[MACE-MPA-0 (machine-learned potential)] tetragonal LaYAl2O6 [I-42m], +0.8% (001) biaxial strain: energy relative to the unstrained cell = 1.358 meV/atom, mean in-plane stress, positive in tension = 2.487 GPa
[PBE] Ba2ZrTiO6 [P4mm], -2% biaxial strain in the (001) plane (remark: doubtful): hole mass (harmonic mean over directions) = 1.289 m_e
[r2SCAN] tetragonal LaRhGe3 [I4mm], -2.4% (110) biaxial strain: density of states within about 0.2 eV of the Fermi level = 0.331 states/eV per atom, energy relative to the unstrained cell = 13.63 meV/atom, mean in-plane stress, positive in tension = -4.638 GPa
[PBE] HfTiSi4 [Amm2], -0.5% biaxial strain in the (010) plane: lattice constant a = 3.600 Å, lattice constant b = 3.625 Å, lattice constant c = 14.05 Å, density = 6.135 g/cm³, mean distance to the nearest neighbour = 2.534 Å, shortest distance from Si to its first shell of neighbours = 2.405 Å
[SevenNet-l3i5 (machine-learned potential)] trigonal Ge3Sn [P-3m1], -0.8% (0001) biaxial strain: volume = 26.4 Å³/atom
[r2SCAN+D3(BJ)] WMo3S4Te4 [Pm]: volume = 21.7 Å³/atom
[PET-OMat-S (machine-learned potential)] trigonal TiSiC2 [P3m1], P3m1 ordering, 12% unlike pairs: energy relative to the P63mc order = -89.68 meV/atom
[LDA] Ba2AlTaO6 [Fm-3m], started as Fm-3m: bulk modulus = 191 GPa
[WC+SOC] tetragonal VWN [P4/nmm], constrained to the ZrWN lattice: calculated band gap = 0.00 eV
[CHGNet 0.3.0 (machine-learned potential)] monoclinic Ni4SiGe3 [Pm], +0.8% (010) biaxial strain: energy relative to the unstrained cell = 0.373 meV/atom, mean in-plane stress, positive in tension = 0.595 GPa
[PBE] orthorhombic TiPb2TaO6 [Pmm2]: formation energy = -2.22 eV/atom
[GFN1-xTB (tight binding)] tetragonal Al4PSbAs2 [I-4], (110) biaxial strain, ε_∥ = +2.4%, ε_⊥ = 0: energy relative to the unstrained cell = 12.05 meV/atom, mean in-plane stress, positive in tension = 3.364 GPa
[PBE] monoclinic RuPd2NiGe4 [Pm]: calculated band gap = 0.00 eV
[PBEsol] BiOF [R-3m]: volume = 15.3 Å³/atom [observed: BiOF (P4/nmm): volume 14.66 Å³/atom (diffraction)]
[r2SCAN] tetragonal ZrSiO4 [I4_1/amd], +1% (100) biaxial strain: volume = 11.1 Å³/atom [observed: unstrained ZrSiO4 (I41/amd): volume 10.97 Å³/atom (diffraction)]
[MACE-MPA-0+D3(BJ) (machine-learned potential)] Cs2TeI6 [Fm-3m], -1% uniaxial strain along [111]: energy relative to the unstrained cell = 0.293 meV/atom, uniaxial stress, positive in tension = -0.209 GPa
[LDA] L21 VMn2Si: calculated band gap = 0.00 eV
[PBE] tetragonal Sr2BiNbO6 [P4/mmm]: lowest optical phonon at the zone centre (negative if imaginary) = -231.2 cm⁻¹
[EAM (force field)] monoclinic PtPdNi2 [C2/m], +1% axial strain in the [100] direction: volume = 12.9 Å³/atom
[PBE+D3(BJ)] monoclinic Ga8Te3Se3S2 [Cm], +4.5% axial strain in the [010] direction: volume = 26.6 Å³/atom
[r2SCAN] SnGeHf2O6, free-standing 2D crystal (remark: doubtful): ionization potential = 6.24 eV
[PBEsol] orthorhombic Sr2ZrTiO6 [Amm2], under an applied pressure of 4 GPa: calculated smallest direct gap = 2.877 eV
[PBEsol] Pd6MoSi6 [P6/mmm]: density of states within about 0.4 eV of the Fermi level = 0.408 states/eV per atom
[HSE06@PBE] Ga2AlPAs2 [I-4m2]: calculated band gap = 2.10 eV
[MACE-MPA-0 (machine-learned potential)] Cu4CoPtNi2 [P4/mmm]: lowest optical phonon at the zone centre (negative if imaginary) = 99.28 cm⁻¹
[r2SCAN+D3(BJ)] orthorhombic TaTe2 [Pnma]: formation energy = -0.40 eV/atom
[HSE06] trigonal ZnGeN2 [P3m1], +1.5% (0001) biaxial strain: calculated band gap = 0.37 eV [observed: unstrained ZnGeN2 (beta-NaFeO2-type orthorhombic, Pna21): band gap 3.4 eV (powder, UV-vis diffuse reflectance)]
[LDA] corundum-type Ti2O3 [R-3c] (remark: doubtful: it includes the strain energy of another functional's geometry): formation energy = -3.38 eV/atom [observed: formation enthalpy -1518 kJ/mol (298 K)]
[PBEsol] thenardite (Na2SO4), +1.5% (001) biaxial strain: volume = 13.0 Å³/atom [observed: unstrained Na2SO4 (Fddd): volume 12.67 Å³/atom (diffraction)]
[WC] trigonal Zr2TaN3 [P-3m1]: density of states within about 0.2 eV of the Fermi level = 0.358 states/eV per atom
[PBEsol] orthorhombic TiHf2NbO8 [Cmmm]: calculated band gap = 0.00 eV
[PBE0] tetragonal Sr2SnTiO6 [I4/m], -1.5% (100) biaxial strain: calculated smallest direct gap = 5.599 eV